DFT results

1. KLiTa2O6 [R3], under an applied pressure of 6 GPa: HSE06@PBE theoretical energy gap 4.92 eV
2. TiMoTe4, 2D form: LDA theoretical energy gap 0.00 eV
3. Si6C5Ge [Cm], ε_biax = -3% in the (010) plane: PBEsol theoretical energy gap 0.00 eV
4. InGaPAs [P3m1], -1% uniaxial deformation along [0001]: PBE theoretical energy gap 0.16 eV
5. iron pyrite (FeS2): PBEsol theoretical energy gap 0.29 eV
6. LaAu [Pm-3m]: PBEsol theoretical energy gap 0.00 eV
7. GaBNP [Pm], cell parameters taken from AlBNP: PBE+SOC theoretical energy gap 0.00 eV
8. ordered PbS0.5Se0.5 [Pmmn], under an applied pressure of 1.5 GPa: LDA theoretical energy gap 0.25 eV [lab value: PbS0.5Se0.5 (alloy, Fm-3m) at ambient pressure: band gap = 0.33 eV (300 K)]
9. ScI3 [P-31m]: PBE theoretical energy gap 1.92 eV
10. Sb2O3 [P-3m1]: PBE+D3(BJ)-ATM theoretical energy gap 0.41 eV [lab value: Sb2O3 (phase not stated): band gap = 4.2 eV]
11. CuMnAs [Pmm2], ε_biax = +1% in the (001) plane: PBE theoretical energy gap 0.00 eV
12. Hf7CN6 [R-3m], ε_biax = +1% in the (0001) plane: PBEsol theoretical energy gap 0.00 eV